revTPSS gives La2Ru4GeSb3 in P-4m2 (remark: doubtful: it includes the strain energy of another functional's geometry) a formation energy of -0.5 eV/atom. PBEsol predicts that Co7Rh in Imm2 has a formation energy of 0.0 eV/atom. rev-vdW-DF2 gives Zn2CrS4 in I-42m a formation energy of -0.6 eV/atom. r2SCAN predicts that Pd2Fe2Co3 in R3m has a formation energy of 0.0 eV/atom. MACE-MPA-0 (machine-learned potential) gives Fe5Co2 in C2/m a formation energy of 0.0 eV/atom. LDA predicts that ZrNbCr2Ge2 in P4mm (remark: doubtful: it includes the strain energy of another functional's geometry) has a formation energy of -0.4 eV/atom. TM gives Ti6MoSb2 in P-62m (remark: doubtful: it includes the strain energy of another functional's geometry) a formation energy of -0.3 eV/atom. PBEsol predicts that CdGeTeO6 in P312 has a formation energy of -1.4 eV/atom. Measurements on ScSb (Fm-3m) find a formation enthalpy of -224 kJ/mol (298 K, direct synthesis calorimetry). PET-MAD-S 1.6 (machine-learned potential) predicts that B2 ScSb has a formation energy of -0.7 eV/atom. OFR2 gives NiRuAl3 in Cmcm (remark: doubtful: it includes the strain energy of another functional's geometry) a formation energy of -0.5 eV/atom. r2SCAN gives HgPb2Sn2Te5 in R3m a formation energy of -0.3 eV/atom. r2SCAN predicts that Co2NiIr2Al5 in P1 (atomic ordering with P1 symmetry) (remark: doubtful: a missing or small moment may come from starting with too little spin, or none) has a formation energy of -0.8 eV/atom. TM gives CuAsSe in Pbcn (remark: doubtful: it includes the strain energy of another functional's geometry) a formation energy of 0.0 eV/atom. rev-vdW-DF2 gives VHfSe3Te in Pm a formation energy of -0.9 eV/atom. PBEsol predicts that ZrTiVN3 in P-3m1 (P-3m1 order with 0% unlike pairs) has a formation energy of -1.6 eV/atom. PBEsol gives CuAlTe2 in Ama2 a formation energy of -0.3 eV/atom. PET-OMAD-S (machine-learned potential) gives BaAlCuS3 in Cmcm a formation energy of -1.2 eV/atom. r2SCAN gives Rh2CoGe in I4/mmm (remark: doubtful: it relaxed to a cell whose proportions differ from the given one's by over 8%) a formation energy of -0.3 eV/atom. r2SCAN predicts that Y6Cu2ZnAg3 in I4mm has a formation energy of -0.3 eV/atom. MACE-MPA-0+D3(BJ) (machine-learned potential) gives C22H25Br2NO2S2Si in P-1 a formation energy of -0.2 eV/atom. HSE06 gives ordered Zr1.5Ti1.5Sn in P-6m2 (remark: doubtful: it includes the strain energy of another functional's geometry) a formation energy of -0.3 eV/atom. rev-vdW-DF2 gives WSb4 in C2/c (remark: doubtful: it includes the strain energy of another functional's geometry) a formation energy of 0.4 eV/atom. optB88-vdW predicts that SrPtGa6 in P4/mmm has a formation energy of -0.5 eV/atom. RPA@r2SCAN predicts that BaSrSbI in R3m has a formation energy of -1.6 eV/atom. PBEsol gives MnAu5 in Cmmm a formation energy of 0.0 eV/atom. PBEsol gives K3BiAs6Se12 in P-3 a formation energy of -0.4 eV/atom. PBEsol gives Fe3GaCd2 in P4/mmm a formation energy of 0.2 eV/atom. PBEsol gives K2Na2PoS in P4/nmm a formation energy of -0.9 eV/atom. r2SCAN+D3(BJ) predicts that Be2F3I in Cm has a formation energy of -2.7 eV/atom. PBEsol gives Pd4Cu3Pb in I4/mmm a formation energy of -0.2 eV/atom. r2SCAN+rVV10 predicts that WCu8 in I4/mmm has a formation energy of 0.2 eV/atom. MACE-MPA-0 (machine-learned potential) gives Ni2Cu7 in Immm a formation energy of 0.0 eV/atom.